Calculated properties

Ru₄CoNiAl₆ (Cmmm) was studied in r²SCAN (remark: doubtful), where its density of states within about 0.4 eV of the Fermi level equals 0.420 states/eV per atom and its spin polarisation near the Fermi level equals -19.38 %.

Within PBEsol, a vanadium substitutional in Ta (tantalum) (Im-3m) (substitution level 1/32) is found to have a lattice constant a of 3.274 Å, a mean distance from the doped site to its 8 nearest neighbours of 2.786 Å and a change in volume per atom of -0.745 %.

Within PBE, Va_La⁰ in La₂RuFeSi₂ (P-4m2) (24 atoms/cell) is found to have a mean outward shift of the defect site's first shell of neighbours of -0.017 Å and a largest shift of a host atom of 0.057 Å.

A (1 1 0) slab of B1 indium nitride (11.5 Å thin film) was studied in revPBE, where its density of states within about 0.2 eV of the Fermi level equals 0.163 states/eV per atom.

Within LDA, a (1 0 0) slab of Cs₂PdI₆ (I4/mmm) (17.7 Å thin film) is found to have an electron affinity of 5.59 eV.

Within PBE, a film, in (001) orientation, of GeO₂ (germanium dioxide) (thickness ≈ 9 Å, Te substituted for the outermost O) is found to have a mean distance to the nearest neighbour of 1.930 Å, a height between the outermost atoms of 10.02 Å and a distance from a replaced site to the nearest atom of the rest of the film of 2.859 Å.

Within PET-OMat-S (machine-learned potential), Cs₂ZrPAs (Immm) (remark: doubtful: it relaxed to a cell whose proportions differ from the given one's by over 8%) is found to have a formation energy of -0.32 eV per atom.

C_N (site 1 of 6) in InGaAl₄N₆ (Cm) (substitution level 1/24) was studied in LDA (remark: doubtful: it includes the strain energy of another functional's geometry), where its substitution energy equals 5.72 eV.

Within PBE, a (100) film of HfTiSi2 (about 7 Å thick (on the ordered crystal's own axes)) is found to have a density of states within about 0.2 eV of the Fermi level of 0.609 states/eV per atom.

Within r²SCAN+rVV10, a (1 1 0) slab of L21 Ni₂MnSn (8.4 Å thin film) is found to have a net magnetic moment of 1.15 μB per atom.

Within optB88-vdW, a (0 1 0) slab of Zn₃S₂Se (Imm2) (17.3 Å thin film) (remark: doubtful: it includes the strain energy of another functional's geometry) is found to have a surface energy of 0.64 J/m².

The (001) surface of Zr2N (P42/mnm) (6.6 Å film) was studied in PBEsol, where its work function equals 3.12 eV.

Within MACE-MPA-0 (machine-learned potential), a neutral La vacancy in hexagonal LaCl3 (P63/m) (24-atom cell, La-rich) is found to have a formation energy of 11.90 eV.

Experimentally, AlCu (C2/m) has a formation enthalpy of -9.8 kcal/mol (298 K). AlCu (P-6m2) was studied in PET-OMat-S (machine-learned potential), where its formation energy equals -0.15 eV per atom.

Within PET-OMAD-S (machine-learned potential), Li_Sn⁰ in Li₄Mg₂PbSn (R-3m) (32-atom simulation cell, with respect to the elemental phases) is found to have a formation energy of 1.36 eV.

A (11-20) slab of LiFeN (P6₃mc) (8.8 Å thin film) was studied in PBEsol (remark: doubtful), where its mean distance to the nearest neighbour equals 1.844 Å, its distance between the film's outermost nuclei equals 7.535 Å and its shortest distance between two atoms equals 1.733 Å.

The (110) surface of NiFe (P4/mmm) (5.1 Å film) was studied in PBEsol, where its surface energy equals 2.68 J/m².

Within MS2, a two-dimensional structure of SnGeSe₄ (remark: doubtful: it includes the strain energy of another functional's geometry) is found to have a formation energy of -0.26 eV per atom.

Within PBE+D3(BJ), HfSSe (P3m1) is found to have a volume of 22.9 Å³ per atom.

Experiment gives undoped BaZr0.5Sn0.5O3 (alloy, Pm-3m) a band gap of 4.2 eV (UV-vis diffuse reflectance at room temperature). Within HSE06@PBE, Sn_Zr⁰ in Ba₂ZrSnO₆ (Fm-3m) (40 atoms/cell) is found to have a theoretical widest gap near the Fermi level of 4.614 eV and a theoretical gap between filled and empty levels of 4.614 eV.

Va_Ge⁰ (next to 1 Ge and 3 Si) in Ge₂Si (Cm) (30 atoms/cell) was studied in r²SCAN (remark: doubtful), where its net spin moment of the cell equals 0.497 μB and its largest spin moment on one atom equals 0.102 μB.

As measured, Li2S (Fm-3m) has a volume of 15.62 Å³/atom (diffraction). Within rSCAN, cubic lithium sulfide is found to have a volume of 15.5 Å³ per atom.

Zr substituting for La in LaTiNO2 (I212121) (1 in 6) was studied in r²SCAN, where its lattice constant a equals 5.622 Å, its lattice constant b equals 5.569 Å, its lattice constant c equals 7.762 Å, its mean distance from the doped site to its 5 nearest neighbours equals 2.171 Å and its change in volume per atom equals -1.270 %.

W₃AlMo₂N₆ (Cm) was studied in AM05 (remark: doubtful: it includes the strain energy of another functional's geometry), where its energy of mixing from WMoN2 and WAlN2 in the Cm structure equals -2.085 meV/atom.

Within r²SCAN, Ga₄AlSbAs₄ (Cm) is found to have a density of 5.051 g/cm³, a mean distance to the nearest neighbour of 2.472 Å, a lattice constant a of 21.18 Å, a lattice constant b of 4.079 Å, a lattice constant c of 5.754 Å and a β of the conventional cell of 105.8 °.

Within AM05, W_Mo in MoGeSi (I4mm) (20% W doping) is found to have a density of states within about 0.4 eV of the Fermi level of 0.192 states/eV per atom.

Within PBEsol, the (11-20) surface of ScAlCTe (R3m) (15.2 Å film) is found to have a theoretical smallest direct gap of 0.521 eV.

Within PBE+D3, Bi2O2S (I4/mmm) is found to have a volume of 18.2 Å³ per atom.

When GeBi2Te4 (R-3m) is measured, the formation enthalpy is -114 kJ/mol. Within r²SCAN+rVV10, GeBi₂Te₄ (R3m) (remark: doubtful: it includes the strain energy of another functional's geometry) is found to have a formation energy of -0.18 eV per atom.

Within GW (G0W0 from PBEsol), GeSiO₄ (P2₁/c) is found to have a theoretical band gap of 5.50 eV.

Ge_Si⁰ (site 3 of 3) in Ti₄Si₃Ge (P2/m) (32 atoms/cell) was studied in AM05, where its density of states within about 0.4 eV of the Fermi level equals 0.575 states/eV per atom.

Within PBEsol, a (0 0 1) slab of CoPtAl₂ (P2₁) (14.2 Å thin film) is found to have a net magnetic moment of 0.08 μB per atom.